Within SCAN, Sc2InAlN4 (No. 99) (under biaxial strain of +1.5% in the (001) plane) is found to have a calculated band gap E_g of 0.71 eV.

VZrCN (R-3m) (on the lattice of VTiCN) was studied in HSE06, where its calculated band gap E_g equals 0.00 eV.

MgCdGe2P4 (I-4) was studied in HISS, where its calculated band gap E_g equals 2.43 eV.

Within DD-PBE0, Al5P2AsN2 (I-4m2) is found to have a calculated band gap E_g of 1.92 eV.

Within HSE06, Au2CdHfSe2Te2 (No. 42) is found to have a calculated band gap E_g of 1.11 eV.

Within HSE06, ordered TiGa0.5Al1.5 (No. 65) is found to have a calculated band gap E_g of 0.00 eV.

Within HSE06, Cd4SSe2Te (I-42m) (on the lattice of Hg4SSe2Te) is found to have a calculated band gap E_g of 1.47 eV.

half-Heusler VCoGe was studied in r2SCAN, where its calculated band gap E_g equals 0.93 eV.

YCuPdIn (No. 216) (cell parameters taken from YPtPdIn) was studied in HSE06, where its calculated band gap E_g equals 0.00 eV.

Au3Ga2B (No. 25) (cell parameters taken from Ir3Ga2B) was studied in PBEsol, where its calculated band gap E_g equals 0.00 eV.

SrAl2TeSe3 (Aem2) was studied in HSE06, where its calculated band gap E_g equals 3.12 eV.

Experiment gives unstrained RuAl2 (Fddd) a band gap of 0.3 eV (polycrystal, 95% dense, Arrhenius fit of resistivity above 500 K). Within WC, RuAl2 (No. 139) (-2.25% [110] uniaxial strain) is found to have a calculated band gap E_g of 0.00 eV.

Within r2SCAN, B2AsBi (No. 115) (cell parameters taken from B2AsSb) is found to have a calculated band gap E_g of 0.47 eV.

Within vdW-DF3-opt1, Zr3SiSe (No. 63) (+2.4% biaxial strain in (001), no Poisson relaxation) is found to have a calculated band gap E_g of 0.00 eV.

Zr5GeTa2C2 (No. 139) was studied in HSE06, where its calculated band gap E_g equals 0.00 eV.

Within PBEsol, W5Al (Cmmm) is found to have a calculated band gap E_g of 0.00 eV.

Within HSEsol+SOC, Sr2MgAlIn2 (No. 8) is found to have a calculated band gap E_g of 0.00 eV.

Measurements on SiC (P63mc) find a band gap of 3.0 eV (6H, indirect). moissanite-6H (carborundum) was studied in DD-RSH-CAM, where its calculated band gap E_g equals 3.19 eV.

Within HSE06, TiAg3 (No. 194) (under biaxial strain of -1% in the (0001) plane) is found to have a calculated band gap E_g of 0.00 eV.

NaLuO2 (P63/mmc) was studied in PBEsol+D3(BJ), where its calculated band gap E_g equals 3.37 eV.

TiCuZnAl (No. 47) (cell parameters taken from TiAuZnAl) was studied in PBEsol, where its calculated band gap E_g equals 0.00 eV.

Within HSE06, CaSb2TiO6 (No. 146) is found to have a calculated band gap E_g of 4.27 eV.

Within HSE06, Cs2MgH4 (No. 139) (+2.4% biaxial strain in (100), no Poisson relaxation) is found to have a calculated band gap E_g of 3.88 eV.

Within M05, Hg2AsI2 (No. 2) (P = 8 GPa) is found to have a calculated band gap E_g of 2.05 eV.

TaInS2 (P-6m2) (+2.4% uniaxial strain along [0001]) was studied in HSEsol, where its calculated band gap E_g equals 0.00 eV.

Experiment gives Mg0.5Zn0.5O (alloy) a band gap of 4.5 eV (film, metastable solid solution). ordered Mg0.5Zn0.5O (No. 12) (-2% [010] uniaxial strain) was studied in mBJ, where its calculated band gap E_g equals 4.13 eV.

InGaAlN3 (No. 8) (under biaxial strain of +1.6% in the (010) plane) was studied in DD-RSH-CAM, where its calculated band gap E_g equals 2.42 eV.

Within LDA, AlB2N3 (P3m1) (-1% biaxial strain in the (11-20) plane) is found to have a calculated band gap E_g of 2.98 eV.

BaSrHfS4 (No. 11) was studied in DSH, where its calculated band gap E_g equals 4.23 eV.

TiV3C2N2 (No. 139) (cell parameters taken from TiNb3C2N2) was studied in PBEsol, where its calculated band gap E_g equals 0.00 eV.

Ba2MnTeO6 (No. 225) (under biaxial strain of +1.5% in the (001) plane) was studied in r²SCAN+rVV10 (remark: not the ground state), where its calculated band gap E_g equals 0.84 eV.

Cd4SnTe5 (No. 44) was studied in HSE06, where its calculated band gap E_g equals 1.57 eV.